DFT results

When rhombohedral perovskite lanthanum gallate (pressurized to 3 GPa) is calculated with HSE06, the volume is 11.6 Å³ per atom. Experimentally, LaGaO3 (R-3c) at ambient pressure has a volume of 11.91 Å³/atom (diffraction).

We ran HSE06 on Fr9Bi2Sb (Immm) and found that its energy of formation is -0.29 eV per atom.

When GaI₂ (gallium diiodide) (Cm) is calculated with r2SCAN, the hole mass (harmonic mean over directions) is 1.050 m_e.

We ran r2SCAN on ScP (scandium phosphide) (P6₃/mmc) and found that its elastic constant C33 is 240.6 GPa, its elastic constant C44 is 76.88 GPa, its Poisson's ratio (Hill average) is 0.222, its longitudinal speed of sound in a polycrystal is 7.727 km/s, its transverse speed of sound in a polycrystal is 4.620 km/s and its elastic Debye temperature is 565.7 K.

We ran HSE06 on Hf4Fe4Ir2Rh2AlIn3 (Fmm2) (remark: doubtful) and found that its calculated band gap is 0.64 eV.

We ran HSE06+D3 on C₇H₉N (C2/c) (pressurized to 3 GPa) (remark: without LO-TO splitting) and found that its top optical phonon is 3207 cm⁻¹.

When V₅Cu (P4/mmm) is calculated with HSE06, the volume is 12.9 Å³ per atom.

We ran PBEsol on Ta₂Mo₄C₃ (C2/m) and found that its density of states within about 0.2 eV of the Fermi level is 0.437 states/eV per atom.